Simulation summary

Formula, Symmetry, Theory, Calculated band gap [eV], measured
GaKB2O5, C2, HSE06, 6.20, -
Ba3TeF4, P4/mmm, r2SCANh, 3.34, -
FeCuYBaO5, P4/nmm, r2SCAN, 0.45, -
Mg5Te3O12, P1, HSE06, 4.77, -
quaternary Heusler CoFeMnGe, -, r2SCAN, 0.00, "band gap = 0 eV (metallic, no gap)"
MgInGaTe4, R3m, HSE06, 0.63, -
AlP, I-43d, r2SCAN, 1.38, "AlP (F-43m): band gap = 2.52 eV (0 K, indirect)"
BiCsS2, P63/mmc, DD-RSH-CAM with spin-orbit coupling, 1.58, "BiCsS2 (β, CsSbS2 type, P21/c): band gap = 1.43 eV"
PdZnK2F6, Fm-3m, HSE06, 3.29, -
SnMgLi2Se4, I-4, HSEsol, 2.80, SnMgLi2Se4 (orthorhombic): band gap = 2.62 eV
alpha-HgI2, P42/nmc, HSE06, 2.05, band gap = 2.13 eV (300 K)
RuCoBa2O6, P63mc, r2SCAN, 1.02, -